DFT results

Within SevenNet-0 (machine-learned potential), Hg₄MgSe₂Te₃ in No. 119 (remark: without LO-TO splitting) is found to have an ω_max(Γ) of 237 1/cm. Within r²SCAN, Ga₅In₂As₇ in No. 160 (remark: without LO-TO splitting) is found to have an ω_max(Γ) of 276 1/cm. Si₇C in No. 38 (under +1.12% shear between [100] and [001]) was studied in Tersoff (force field) (remark: without LO-TO splitting), where its ω_max(Γ) equals 791 1/cm. Ga₂Pt₃Mn in No. 164 was studied in GGA-PBEsol (remark: not the ground state; without LO-TO splitting), where its ω_max(Γ) equals 227 1/cm. Within HSE, PdCs₂F₃Cl in No. 38 (remark: without LO-TO splitting) is found to have an ω_max(Γ) of 502 1/cm. Within r²SCAN, AlGaPAs in No. 160 (ε_[0001] = -1%, uniaxial) (remark: without LO-TO splitting) is found to have an ω_max(Γ) of 437 1/cm. RbLi2Sb in Amm2 was studied in GGA-PBEsol (remark: without LO-TO splitting), where its ω_max(Γ) equals 420 1/cm. Within r²SCAN, Au5Sn in R32 (at 10 GPa) (remark: without LO-TO splitting) is found to have an ω_max(Γ) of 159 1/cm. Ca₂SrP₂ in No. 164 was studied in PET-OMAD-S (machine-learned potential) (remark: without LO-TO splitting), where its ω_max(Γ) equals 262 1/cm. Within PET-OMat-S (machine-learned potential), Pb5S4Te in R-3m (+2% biaxial strain in the (11-20) plane) (remark: without LO-TO splitting) is found to have an ω_max(Γ) of 219 1/cm. Na2Sb2STe2Se in P1 was studied in GGA-PBEsol (remark: without LO-TO splitting), where its ω_max(Γ) equals 302 1/cm. Ca3Tl3SeS2Cl3 in Cm (+2% uniaxial strain along [100]) was studied in r²SCAN+rVV10 (remark: without LO-TO splitting), where its ω_max(Γ) equals 250 1/cm. monoclinic wolframite-type CuWO4 in P2/c was studied in r²SCAN (remark: not the ground state; without LO-TO splitting), where its ω_max(Γ) equals 911 1/cm. Experimentally, CuWO4 (P-1) has a highest zone-centre phonon of 906 cm⁻¹ (single crystal, Raman scattering). Ag2CdI4 in I-42m was studied in PET-OMat-S (machine-learned potential) (remark: without LO-TO splitting), where its ω_max(Γ) equals 132 1/cm. Within r²SCAN, PdSi in P4/nmm (remark: without LO-TO splitting) is found to have an ω_max(Γ) of 354 1/cm. Within MACE-MPA-0 (machine-learned potential), SnAl₂ZnO₆ in No. 146 (remark: without LO-TO splitting) is found to have an ω_max(Γ) of 663 1/cm.